Simulation summary

zincblende SZn, -3% uniaxial strain along [001]; PBEsol+D3(BJ); volume: 18.6 Å³ per atom [experiment: unstrained SZn (F-43m): volume 19.09 Å³/atom (diffraction)]
Pb3Te4Zn in C2/m; DFT (r2SCAN) (remark: doubtful: the gap is so narrow that the bands may be inverted); mean electron effective mass: 0.18 electron masses
C2HfN2Ta3 in P3m1; r2SCAN-L (remark: doubtful: it includes the strain energy of another functional's geometry); formation energy: -0.75 eV per atom
SiZr2 in I4/mcm; TM; density of states within about 0.2 eV of the Fermi level: 0.492 states/eV per atom
CdS2SeZn2 in Imm2; DFT (PBEsol) (remark: without LO-TO splitting); highest zone-center phonon frequency: 314 cm⁻¹
GeLi2O4Rb2 in C2/m; DFT (r2SCAN); hole mass (harmonic mean over directions): 2.024 m_e
PbSe2Te2Zn3 in R3m; DFT (PBEsol); theoretical smallest direct gap: 0.636 eV
YLaSi2 in Amm2, on the lattice of CaLaSi2; DFT (r2SCAN); resistivity at 300 K: 49.7 μΩ cm
half-Heusler AlGeLi; DFT (PBEsol); volume: 17.6 Å³ per atom [experiment: volume 17.81 Å³/atom (293 K, diffraction)]
CaO4Sc2 in Fd-3m; DFT (r2SCAN); mean electronic relative permittivity: 3.781; long-wavelength refractive index (mean over directions): 1.945; birefringence (extraordinary less ordinary index): 0.000
Fe2MnNZn in P4/mmm; PBEsol+DMFT; theoretical band gap: 0.00 eV
CoPt8 in I4/mmm, +1.5% biaxial strain in the (001) plane; DFT (r2SCAN); density of states within about 0.2 eV of the Fermi level: 1.037 states/eV per atom; spin polarisation near the Fermi level: -18.39 %; largest spin moment on one atom: 2.352 μB; energy relative to the unstrained cell: 5.115 meV/atom; mean in-plane stress, positive in tension: 3.571 GPa